Sc2FeCo3 in R-3m (+0.8% biaxial strain in the (0001) plane) was studied in DFT-r2SCAN (remark: doubtful), where its volume equals 14.0 Å³ per atom.

BS in P-3m1 was studied in PBEsol+D3, where its calculated band gap equals 1.82 eV. In experiments on BS (rhombohedral (r-BS), R-3m), the optical gap is 3.1 eV (powder, absorption onset at 400 nm, p-type, UV-vis absorption).

Within rev-vdW-DF2, 3R-NbS₂ in R3m (at p = 2 GPa) is found to have a volume of 18.4 Å³ per atom.

YbRuS₃ in Pnma was studied in DFT-PBEsol, where its lowest optical phonon at the zone centre (negative if imaginary) equals 18.20 cm⁻¹.

Al₆PAs₅ in R3 was studied in PET-MAD-S 1.6 (machine-learned potential), where its volume equals 22.5 Å³ per atom.

Within HSE12s, LiBi₂NbO₆ in R3 (R3 atomic arrangement with 67% mixed pairs) (remark: doubtful: a label or description may not fit the structure that was computed) is found to have a calculated band gap of 3.65 eV.

Within DFT (LDA), WS2 in R-3m is found to have a density of states within about 0.2 eV of the Fermi level of 0.393 states/eV per atom and a mean Fermi velocity of 4.596 10⁵ m/s.

ScIr2Cd in Fm-3m was studied in DFT (LDA), where its bulk modulus equals 210 GPa.

Within DFT-HSE06, 1T-PdSe₂ in P-3m1 (+2.4% strain applied along the [0001] axis) is found to have a volume of 20.6 Å³ per atom. Measurements on unstrained PdSe2 (Pbca) find a volume of 21.20 Å³/atom (diffraction).

Within DFT (LDA), IrSe2 in R-3m is found to have a mean Fermi velocity of 3.329 10⁵ m/s.

Within DFT-PBEsol, MnPd₅ in Amm2 (+1.5% strain applied along the [100] axis) (remark: doubtful: the result may have an error that comes from the set-up or the analysis) is found to have a largest spin moment on one atom of 3.920 μB.

RuPd₄CoSi₃ in Amm2 was studied in DFT-HSE06, where its density of states within about 0.2 eV of the Fermi level equals 0.390 states/eV per atom.